DFT results

DFT-PBEsol run on FeVO₄ in #65 finished: D(E) averaged from about 0.2 eV below to about 0.2 eV above EF = 0.693 states/eV per atom, spin polarization near the Fermi level = -67.39 %, maximum spin magnetic moment on a single atom = 1.406 μB; vs lab value: FeVO4 (P-1): ordered moment 4.51 μB (for Fe, the largest of three sites, along the ellipse's major axis, at 2 K, by neutron diffraction)
BLYP run on NbC in #186 finished: theoretical band gap = 0.00 eV; vs lab value: NbC (phase not stated): band gap 0 eV (a metal, no gap)
PET-OMat-S (machine-learned potential) run on HfTaSe₄, sheet finished: frequency of the lowest Γ-point optical mode (negative values denote imaginary frequencies) = 67.69 1/cm
DFT-PBE run on Si2GeN4 in P21/m, +2% uniaxial strain along [100], other dimensions held finished: theoretical band gap = 3.69 eV
PBE0 run on ZrO₂ in #12, keeping the TiO₂ lattice (remark: doubtful: a control may not isolate what it is meant to, or may not be quite as described) finished: theoretical minimum direct energy gap = 6.366 eV; vs lab value: unstrained ZrO2 (monoclinic, P21/c): smallest direct gap 5.3 eV (electron energy loss spectroscopy)
DFT-PBEsol run on half-Heusler VNiAs in F-43m (remark: without LO-TO splitting) finished: highest phonon wavenumber at q = 0 (without LO–TO splitting) = 253 1/cm
SevenNet-l3i5 (machine-learned potential) run on ZrTi₃O₈ in #156 finished: enthalpy of formation = -3.04 eV atom⁻¹
MACE-MPA-0 (machine-learned potential) run on Ga₄AlIn₃As₈ in #160 finished: bulk modulus B0 = 57 GPa
PBEsol+D3(BJ) run on Ba in #229 finished: Poisson's ratio (Hill) = 0.204; vs lab value: Poisson's ratio 0.28 (A2, 298 K)
DFT-r2SCAN run on Mg2Cr3CoO8 in C2/m finished: maximum spin magnetic moment on a single atom = 2.870 μB
DFT-PBE run on IrCoGeSi in #4, [100] axis strained uniaxially by +0.75% finished: unit-cell edge length a = 4.673 Å, length of lattice vector b = 4.768 Å, unit cell dimension c = 4.780 Å, theoretical density = 10.97 g/cc, average nearest-neighbor distance = 2.343 Å, shortest Ge–X distance (X in the first shell) = 2.369 Å
SevenNet-0 (machine-learned potential) run on VSn₃S₇Te in #160 finished: bulk modulus B0 = 32 GPa